Simulation summary

At the r2SCAN level, AgY6Mg (space group P-6m2, hexagonal) shows a density of states within about 0.2 eV of the Fermi level of 1.134 states/eV per atom.

At the LDA level, Al4PAs2Sb (space group P3m1, trigonal) shows an energy of formation of -0.41 eV/atom.

According to PBEsol, CdGa2S2Se2 (space group C2) has a mean distance from the Cd site to its 4 nearest neighbours of 2.582 Å.

According to PBEsol, hcp Cu (space group P63/mmc) (+3% biaxial strain in the (11-20) plane) has a volume of 11.7 Å³/atom. In the lab, unstrained Cu (Fm-3m) shows a volume of 11.81 Å³/atom (diffraction).

According to PET-OMat-S (machine-learned potential), TlAg2PS4 (space group I-42m) has a bulk modulus of 37 GPa.

According to rigid-ion Morse (force field), AlScO3 (space group R3c, rhombohedral) has a volume of 10.0 Å³/atom. When AlScO3 (Pnma) is measured, the volume is 9.30 Å³/atom (293 K, diffraction).

At the PET-MAD-S 1.6 (machine-learned potential) level, MoSiC2 (space group P3m1, trigonal) shows a volume of 11.5 Å³/atom.

According to GW (G0W0 from PBE), LiYOTe (space group P3m1, trigonal) has a calculated band gap of 1.33 eV.

According to PBEsol, Ni7Hf4Ge6 (space group Im-3m, cubic) (+4.5% (001) biaxial strain) has a density of states within about 0.4 eV of the Fermi level of 0.695 states/eV per atom, an energy relative to the unstrained cell of 39.07 meV/atom and a mean in-plane stress, positive in tension of 9.550 GPa.

According to WC, cubic TiBaO3 (space group Pm-3m, cubic) has an energy of formation of -3.39 eV/atom. Measurements on TiBaO3 (P4mm) find a formation enthalpy of -1659.8 kJ/mol (298 K).

At the PET-OMat-S (machine-learned potential) level, Ni4GeSi3 (space group Pm, monoclinic) (+1.2% (001) biaxial strain) shows a volume of 12.6 Å³/atom.

According to LDA, MgGe2Sn3O6 (space group P4mm, tetragonal) has a calculated band gap of 1.33 eV.

At the PBE level, Sn8CuAu (space group C222, orthorhombic) (+1% strain applied along the [010] axis) shows a density of states within about 0.2 eV of the Fermi level of 0.459 states/eV per atom.

At the SevenNet-l3i5 (machine-learned potential) level, CoGaO3 (space group Pm-3m, cubic) shows a longitudinal speed of sound in a polycrystal of 6.437 km/s, a transverse speed of sound in a polycrystal of 2.359 km/s and an elastic Debye temperature of 369.4 K.

According to PBE, CrTa2C3 (space group Immm, orthorhombic) has a net moment of 0.37 μB/atom.

At the PBE level, Ni5Pt6Mn (space group P4/mmm, tetragonal) (+2% (001) biaxial strain) shows a density of states within about 0.4 eV of the Fermi level of 1.369 states/eV per atom, a spin polarisation near the Fermi level of -36.56 %, a largest spin moment on one atom of 3.725 μB and a mean in-plane stress, positive in tension of 3.822 GPa.

According to PBE, GeSi3O8 (space group Immm, orthorhombic) (sheared by +3% between the [010] and [001] axes) has a mean electron mass of 0.39 m_e.

At the LDA level, Sn2SbBr (space group P-6m2, hexagonal) shows an elastic constant C44 of 26.25 GPa, a Poisson's ratio (Hill average) of 0.322, a longitudinal speed of sound in a polycrystal of 3.324 km/s, a transverse speed of sound in a polycrystal of 1.703 km/s and an elastic Debye temperature of 182.1 K.

At the PBE level, CoRb2As2 (space group Cmcm, orthorhombic) shows a volume of 30.3 Å³/atom.

At the GFN1-xTB (tight binding) level, AlGa3O6 (space group Cm, monoclinic) (sheared by +2.25% between the [100] and [010] axes) shows an energy relative to the unstrained cell of 1.353 meV/atom and a shear stress of 1.748 GPa.

According to rev-vdW-DF2, h-BN (-0.8% strain applied along the [1-100] axis) has a calculated smallest direct gap of 3.543 eV. Experiment gives BN (hexagonal (layered), P63/mmc) a smallest direct gap of 6.42 eV (film, 300 K, photocurrent excitation spectroscopy).

According to rev-vdW-DF2, Si2GeO6 (space group C2) (remark: doubtful) has a hole mass (harmonic mean over directions) of 3.340 m_e.

At the PBE+U level, cubic perovskite KMnF3 (space group Pm-3m) shows a largest spin moment on one atom of 4.505 μB. When it is measured, the ordered moment is 5.1 μB (perovskite, for Mn, neutron diffraction).

According to PBE, KBa4P3O (space group I4/mcm) has an elastic Debye temperature of 219.3 K.

At the rVV10 level, PbGe (space group P6_3mc, hexagonal) shows a density of states within about 0.2 eV of the Fermi level of 0.240 states/eV per atom and a mean Fermi velocity of 4.901 10⁵ m/s.

According to TASK, GaAs (at the lattice parameters of GaP) has a calculated smallest direct gap of 2.755 eV. As measured, unstrained GaAs (F-43m) has a band gap of 1.5 eV (300 K).

According to PBEsol, Hf2CN (space group R-3m, rhombohedral) has an energy of formation of -1.54 eV/atom.

At the LDA level, CoKF3 (space group P4/mmm, tetragonal) (under 1.5 GPa) shows a net moment of 0.00 μB/atom.

At the PBE+D3 level, Ge2CO2 (space group I-4m2, tetragonal) shows a bulk modulus of 76 GPa.

According to PBEsol, GeZrO4 (space group P2_1/m, monoclinic) (+2% uniaxial deformation along [010], cell otherwise fixed) (remark: doubtful) has a hole mass (harmonic mean over directions) of 2.829 m_e.

According to PBEsol, CoFeLu2C2 (space group Pmmm, orthorhombic) (+2.4% (100) biaxial strain) has a spin polarisation near the Fermi level of -30.58 %, a largest spin moment on one atom of 1.271 μB and a mean in-plane stress, positive in tension of 7.990 GPa.

At the TPSS level, half-Heusler MnNiSb (-1.2% strain applied along the [001] axis) shows a density of states within about 0.2 eV of the Fermi level of 0.236 states/eV per atom, a mean Fermi velocity of 8.369 10⁵ m/s, a spin polarisation near the Fermi level of 94.65 % and a largest spin moment on one atom of 3.685 μB. In experiments on unstrained MnNiSb (F-43m), the ordered moment is 3.79 μB (for Mn, at 15 K, by polarised neutron scattering).